According to DFT (r2SCAN), KIn(SeO3)2 (Pnma) (at 300 K) has an a-axis phonon thermal conductivity κ_ph of 1.3 W/mK, a κ_lat (b axis) of 2.5 W/mK and a phonon thermal conductivity parallel to c of 1.2 W/mK.
At the r²SCAN+rVV10 level, BaSrMnS3 (Pnma) (at 600 K) shows an a-axis phonon thermal conductivity κ_ph of 1.3 W/mK, a κ_lat (b axis) of 1.6 W/mK and a phonon thermal conductivity parallel to c of 1.0 W/mK.
At the DFT (r2SCAN) level, Cu2MgSnSe4 (P-42m) (at 300 K) shows a κ_ph of 5.2 W/mK, a k_L (no isotope scattering) of 5.2 W/mK, a lattice thermal conductivity κ_L for 100 nm grains of 2.5 W/mK, a lattice thermal diffusivity α_L of 3.1 mm²/s, a constant-volume heat capacity of 1.64 MJ/(m³ K) and an anharmonic linewidth/frequency (heat-capacity-weighted, %) of 2.3.
At the r²SCAN+U level, HfVO4 (C2/m) (at 600 K) shows an a-axis phonon thermal conductivity κ_ph of 3.4 W/mK, a κ_lat (b axis) of 4.8 W/mK and a phonon thermal conductivity parallel to c of 3.1 W/mK.
According to DFT (r2SCAN), AgInZrS4 (Imma) (at 300 K) has an a-axis phonon thermal conductivity κ_ph of 1.6 W/mK, a κ_lat (b axis) of 1.1 W/mK and a phonon thermal conductivity parallel to c of 1.2 W/mK.
According to r²SCAN+U, Ni(VO)2(PO4)2 (P21/c) (at 600 K) has an a-axis phonon thermal conductivity κ_ph of 3.1 W/mK, a κ_lat (b axis) of 3.1 W/mK and a phonon thermal conductivity parallel to c of 2.4 W/mK.
According to r²SCAN+rVV10, RbGd2CuSe4 (Cmcm) (at 600 K) has a κ_ph of 1.1 W/mK, a k_L (no isotope scattering) of 1.1 W/mK, a lattice thermal conductivity κ_L for 100 nm grains of 0.92 W/mK, a lattice thermal diffusivity α_L of 0.73 mm²/s, a constant-volume heat capacity of 1.55 MJ/(m³ K) and an anharmonic linewidth/frequency (heat-capacity-weighted, %) of 4.9.
At the DFT (r2SCAN) level, CaMgB14 (Imma) (at 600 K) shows a κ_ph of 12 W/mK, a k_L (no isotope scattering) of 13 W/mK, a lattice thermal conductivity κ_L for 100 nm grains of 8.5 W/mK, a lattice thermal diffusivity α_L of 2.9 mm²/s, a constant-volume heat capacity of 4.14 MJ/(m³ K) and an anharmonic linewidth/frequency (heat-capacity-weighted, %) of 0.77.
According to DFT (r2SCAN), Na2SrP4O12 (P4/nbm) (at 600 K) has an a-axis phonon thermal conductivity κ_ph of 1.3 W/mK, a κ_lat (b axis) of 1.3 W/mK and a phonon thermal conductivity parallel to c of 1.3 W/mK.
At the DFT (r2SCAN) level, CuCrTeO6 (P42nm) (at 600 K) shows a κ_ph of 5.7 W/mK, a k_L (no isotope scattering) of 5.8 W/mK, a lattice thermal conductivity κ_L for 100 nm grains of 4.6 W/mK, a lattice thermal diffusivity α_L of 1.6 mm²/s, a constant-volume heat capacity of 3.69 MJ/(m³ K) and an anharmonic linewidth/frequency (heat-capacity-weighted, %) of 3.0.
According to r²SCAN+U, CaNiGe2O6 (C2/c) (at 300 K) has a κ_ph of 5.8 W/mK, a k_L (no isotope scattering) of 5.8 W/mK, a lattice thermal conductivity κ_L for 100 nm grains of 4.2 W/mK, a lattice thermal diffusivity α_L of 2.2 mm²/s, a constant-volume heat capacity of 2.62 MJ/(m³ K) and an anharmonic linewidth/frequency (heat-capacity-weighted, %) of 1.8.
In the lab, NiGa2O4 (alloy, Fd-3m) shows a thermal conductivity of 4 W/(m K) (film, 40 nm, 295 K, time-domain thermoreflectance). According to r²SCAN+U, NiGa2O4 (P4122) (at 300 K) has an a-axis phonon thermal conductivity κ_ph of 36 W/mK, a κ_lat (b axis) of 36 W/mK and a phonon thermal conductivity parallel to c of 38 W/mK.
When SnS (Pnma) is measured, the thermal conductivity is 1.23 W/(m K) (polycrystal, 295 K, less the electrons' part, laser flash). At the r²SCAN+rVV10 level, alpha-SnS (Pnma) (at 300 K) shows a κ_ph of 2.6 W/mK, a k_L (no isotope scattering) of 2.6 W/mK, a lattice thermal conductivity κ_L for 100 nm grains of 2.0 W/mK, a lattice thermal diffusivity α_L of 1.6 mm²/s, a constant-volume heat capacity of 1.61 MJ/(m³ K) and an anharmonic linewidth/frequency (heat-capacity-weighted, %) of 2.1.
At the DFT (r2SCAN) level, K2SrP4O12 (I-4) (at 600 K) shows a κ_ph of 0.69 W/mK, a k_L (no isotope scattering) of 0.69 W/mK, a lattice thermal conductivity κ_L for 100 nm grains of 0.67 W/mK, a lattice thermal diffusivity α_L of 0.29 mm²/s, a constant-volume heat capacity of 2.41 MJ/(m³ K) and an anharmonic linewidth/frequency (heat-capacity-weighted, %) of 7.4.
According to DFT (r2SCAN), ordered Ga0.5Al0.5N (P3m1) (at 300 K) has a κ_ph of 190 W/mK, a k_L (no isotope scattering) of 200 W/mK, a lattice thermal conductivity κ_L for 100 nm grains of 50 W/mK, a lattice thermal diffusivity α_L of 75 mm²/s, a constant-volume heat capacity of 2.48 MJ/(m³ K) and an anharmonic linewidth/frequency (heat-capacity-weighted, %) of 0.31.
According to DFT (r2SCAN), Ba3Al10TiO20 (C2/m) (at 300 K) has a κ_ph of 4.3 W/mK, a k_L (no isotope scattering) of 4.3 W/mK, a lattice thermal conductivity κ_L for 100 nm grains of 2.9 W/mK, a lattice thermal diffusivity α_L of 1.9 mm²/s, a constant-volume heat capacity of 2.31 MJ/(m³ K) and an anharmonic linewidth/frequency (heat-capacity-weighted, %) of 1.7.